Computed values

DFT-r2SCAN run on hcp Ag in #194 finished: volume = 17.4 Å³/atom; vs experiment: volume 17.81 Å³/atom (diffraction)
optB88-vdW run on Ru in Fm-3m finished: volume = 14.0 Å³/atom; vs experiment: Ru (P63/mmc): volume 13.57 Å³/atom (diffraction)
PET-OMAD-S (machine-learned potential) run on CdMoTa2 in #225 finished: volume = 17.3 Å³/atom
DFT-PBEsol run on omega-Zr in #191 finished: volume = 22.6 Å³/atom; vs experiment: Zr (Im-3m): volume 23.72 Å³/atom (diffraction)
DFT-PBE run on Cd2TeSe in Cm finished: volume = 32.7 Å³/atom
PET-MAD-S 1.6 (machine-learned potential) run on HfSe8Si2Zr in #25, external pressure of 7.5 GPa finished: volume = 21.3 Å³/atom
CHGNet 0.3.0 (machine-learned potential) run on SnF2 in P41212 finished: volume = 18.6 Å³/atom; vs experiment: SnF2 (P212121): volume 18.11 Å³/atom (diffraction)
MACE-MPA-0 (machine-learned potential) run on α-GaHO2 in #62, +1.5% axial strain in the [010] direction finished: volume = 8.6 Å³/atom; vs experiment: unstrained GaHO2 (Pnma): volume 8.21 Å³/atom (303 K, diffraction)
DFT-PBEsol run on β-Fe2O5P, external pressure of 2.5 GPa finished: volume = 10.9 Å³/atom; vs experiment: Fe2O5P (I41/amd) at ambient pressure: volume 11.13 Å³/atom (17 K, diffraction)
PBE+D3(BJ) run on As3GaIn2 in #44 finished: volume = 26.6 Å³/atom
DFT-PBEsol run on Chevrel-phase LiMo6Se8 in R-3 finished: volume = 19.7 Å³/atom
optB88-vdW run on BiCl4Li in #12 finished: volume = 25.0 Å³/atom